First-principles data

1. TaMo3S7Te [P3m1, #156], neutral V_S defect (site 1 of 7), cell size N_atoms = 36: r2SCAN+SOC density of electronic states g(E) within roughly 0.4 eV on either side of the Fermi level 0.127 states/eV per atom
2. Cs2KTiF6 [Fm-3m], neutral Cs vacancy, 30-atom cell: HISS net spin magnetisation per cell 2 Bohr magnetons, maximum site-projected spin moment 0.776 Bohr magnetons
3. Au2AgCuIn [R3m, #160], (11-20) slab, thickness t = 7.4 Å: r2SCAN (remark: doubtful) density of electronic states g(E) within roughly 0.2 eV on either side of the Fermi level 0.339 states/eV per atom
4. TaPd [P4/nmm, #129], W_Pd defect, 12.5% W substitution: LDA density of electronic states g(E) within roughly 0.4 eV on either side of the Fermi level 0.685 states/eV per atom
5. hexagonal YH3O3, (0001) slab, thickness t = 7.0 Å: vdW-DF-cx IP 5.53 eV
6. chalcopyrite zinc tin arsenide: HSEsol V/N 24.6 A^3/atom; vs experimental value: volume 25.04 Å³/atom (diffraction)
7. Cu4ZrS4 [I-42m, #121]: MACE-MPA-0 (machine-learned potential) lowest Γ-point phonon frequency excluding acoustic modes (imaginary reported as negative) 73.09 cm⁻¹
8. Pd3ZnO6 [Cmmm, #65], neutral V_Pd defect (6-fold site), cell size N_atoms = 40: r2SCAN50 (remark: doubtful) calculated largest energy gap near the Fermi level 3.841 eV
9. Ti5MoZn4 [P4/mmm, #123], neutral Mo_Ti defect (site 3 of 3), cell size N_atoms = 40: r2SCAN mean outward relaxation of the nearest neighbours around the defect -0.014 Å, greatest distance moved by any host atom 0.054 Å
10. CaGa2Al2 [P4/nmm, #129], (100) slab, thickness t = 8.6 Å: r2SCAN surface formation energy 0.84 J/m²
11. β-indium monoselenide [P6_3/mmc, #194], Ti_In defect, sublattice concentration 1/16: SOGGA (remark: doubtful: it includes the strain energy of another functional's geometry) ΔE_sub 0.41 eV
12. NbWCo4 [P-3m1], neutral O interstitial, 36-atom cell, from the pure elements: r2SCAN formation energy -1.28 eV
13. VO2 (vanadium dioxide) [Cmcm, #63], (110) slab, thickness t = 14.0 Å: WC calculated bandgap energy 0.00 eV; vs experimental value: bulk VO2 (monoclinic): band gap 0.7 eV (semiconducting phase below 67 C)
14. AgIn4 [I4/mmm], (110) surface, 9.3 Å film: r2SCAN+D4 (remark: doubtful) density of electronic states g(E) within roughly 0.2 eV on either side of the Fermi level 0.435 states/eV per atom
15. A15 Mo3Al [Pm-3n], Bi substituting for Al, 1 in 8: PBEsol ΔE_sub 2.64 eV
16. Ti2Pt2S3Se5 [Pm, #6], As_S defect (site 3 of 3), sublattice concentration 1/6: LDA density of electronic states g(E) within roughly 0.4 eV on either side of the Fermi level 0.364 states/eV per atom
17. W3Cr [Fm-3m, #225]: LDA density of electronic states g(E) within roughly 0.4 eV on either side of the Fermi level 0.644 states/eV per atom
18. FeNiZn2 [P4/mmm], (110) surface, 3.7 Å film: PET-OMat-S (machine-learned potential) surface formation energy 1.47 J/m²
19. TiTa2Nb5 [I4/mmm, #139], Zr_Ti defect, sublattice concentration 1/4: HSE06 density of electronic states g(E) within roughly 0.4 eV on either side of the Fermi level 1.242 states/eV per atom
20. LaH2I [P-3m1, #164], 2D form, 1 layer thick: LDA (VWN) calculated bandgap energy 1.98 eV
21. FeCo6Ni2, film with its surfaces parallel to the (001) planes, approximately 10 Å thick, indexed in the ordered unit cell, with Pd on the outermost Co sites: r2SCAN density of electronic states g(E) within roughly 0.2 eV on either side of the Fermi level 0.891 states/eV per atom, spin polarization ratio near the Fermi energy -64.53 %, maximum site-projected spin moment 3.019 Bohr magnetons
22. Sc3AgIn2 [P4/mmm], (110) surface, 9.5 Å film: LDA (remark: doubtful) density of electronic states g(E) within roughly 0.2 eV on either side of the Fermi level 1.035 states/eV per atom
23. Ti2NbCN2 [I4mm, #107], neutral V_N defect (next to 4 Nb and 2 Ti), cell size N_atoms = 54: optPBE-vdW density of electronic states g(E) within roughly 0.4 eV on either side of the Fermi level 0.375 states/eV per atom
24. Sc6Rh5Ge [Immm, #71]: PBEsol lowest Γ-point phonon frequency excluding acoustic modes (imaginary reported as negative) 71.31 cm⁻¹
25. PtNi2 [I4_1/amd, #141], (001) slab, thickness t = 22.0 Å: r2SCAN workfunction 5.24 eV
26. CaY2ZrP4 [P2/m, #10]: MS-B86bl density of electronic states g(E) within roughly 0.4 eV on either side of the Fermi level 0.144 states/eV per atom
27. PtPdSi [Amm2, #38]: r2SCAN density of electronic states g(E) within roughly 0.2 eV on either side of the Fermi level 0.204 states/eV per atom
28. Cs2Rb2RhO4 [Cm, #8]: HSE06 magnetization M 0.33 Bohr magnetons per atom
29. Nb4VGa3 [I4/mcm, #140], (101) slab, thickness t = 6.7 Å: BEEF-vdW density of electronic states g(E) within roughly 0.2 eV on either side of the Fermi level 0.869 states/eV per atom
30. Hf2Zr2S5Se3 [Pm], neutral S-on-Se antisite (site 3 of 3), 24-atom cell: HSE06+D3(BJ) calculated largest energy gap near the Fermi level 1.209 eV, calculated HOMO-LUMO gap 1.209 eV
31. Sc5SiS4 [I4/m, #87]: MACE-MPA-0 (machine-learned potential) (remark: without LO-TO splitting) highest Γ-point phonon frequency 358 cm⁻¹
32. Y3PdZn2 [P4/mmm, #123], neutral V_Pd defect, cell size N_atoms = 24: PBEsol density of electronic states g(E) within roughly 0.4 eV on either side of the Fermi level 0.795 states/eV per atom